Computed values

Q: What does HSE06 give for Ge₂HfO₈Si in Pmmm, orthorhombic?
A: The computed direct gap E_g,dir is 3.125 eV.

Task: estimate the HSE06@PBE result for a two-dimensional structure of GeO.
Answer: computed direct gap E_g,dir 3.836 eV

Q: What does r2SCAN give for LaScTa₂Se₈ (lanthanum scandium tantalum selenide) in Cm, monoclinic?
A: The computed direct gap E_g,dir is 0.911 eV.

Q: What does PBE give for high-temperature clinoenstatite (MgO₃Si)?
A: The computed direct gap E_g,dir is 4.686 eV.
Experiment gives MgO3Si (enstatite, Pbca) a band gap of 8.8 eV (300 K, normal-incidence specular reflectance).

Q: What does HSE06@PBE give for a two-dimensional structure of Br₆GaSb (biaxially strained in plane by +1.5%)?
A: The computed direct gap E_g,dir is 3.079 eV.

Task: estimate the GW (G0W0@PBE) result for Sb₃ScSe₂Te₄ in Pm, monoclinic.
Answer: computed direct gap E_g,dir 0.898 eV

Task: estimate the GW (G0W0@PBE) result for rutile ZnF2 in P42/mnm (+3% uniaxial strain along [001], other dimensions held).
Answer: computed direct gap E_g,dir 6.814 eV
Measurements on unstrained ZnF2 (P42/mnm) find a band gap of 7.0 eV.

Task: estimate the LDA result for BiNa₂O₆Sb in R3, rhombohedral.
Answer: computed direct gap E_g,dir 0.732 eV

Task: estimate the PBE result for ScGaAlN₃ (scandium gallium aluminum nitride) in P3m1, trigonal.
Answer: computed direct gap E_g,dir 2.016 eV

Task: estimate the WC result for Ge₂O₆Ti in C2, monoclinic (biaxially strained by +2.25% in the (001) plane).
Answer: computed direct gap E_g,dir 3.942 eV

Task: estimate the PBE+D3(BJ) result for AlN (aluminum nitride) in P-6m2, hexagonal (remark: doubtful: the gap is so narrow that the bands may be crossed or inverted).
Answer: computed direct gap E_g,dir 1.580 eV
As measured, AlN (F-43m) has a smallest direct gap of 5.93 eV (film, spectroscopic ellipsometry).

Task: estimate the GW (G0W0@PBE) result for rock-salt PbSe.
Answer: computed direct gap E_g,dir 0.713 eV
Experimentally, PbSe (Fm-3m) has a smallest direct gap of 0.29 eV (rocksalt, 300 K, direct).

Task: estimate the PBE result for ordered Hf₀.₅Ti₀.₅O₂ in I-4m2, tetragonal (under biaxial strain of -3% in the (100) plane, other dimensions fixed).
Answer: computed direct gap E_g,dir 2.605 eV

Q: What does LAK give for cubic BaO₃Ti (biaxially strained by +3% in the (001) plane)?
A: The computed direct gap E_g,dir is 2.274 eV.
As measured, unstrained BaO3Ti (Pm-3m) has a band gap of 3.41 eV (thermal gap from high-temperature equilibrium conductivity (above 600 C), conductivity minimum vs PO2).

Q: What does PBE give for InGaZnO4 in R3m?
A: The computed direct gap E_g,dir is 1.432 eV.
In the lab, InGaZnO4 (R-3m) shows a band gap of 3.27 eV (powder, optical gap).

Q: What does HSE06 give for HfZr3O8 in C222 (+2.25% biaxial strain in the (001) plane)?
A: The computed direct gap E_g,dir is 5.698 eV.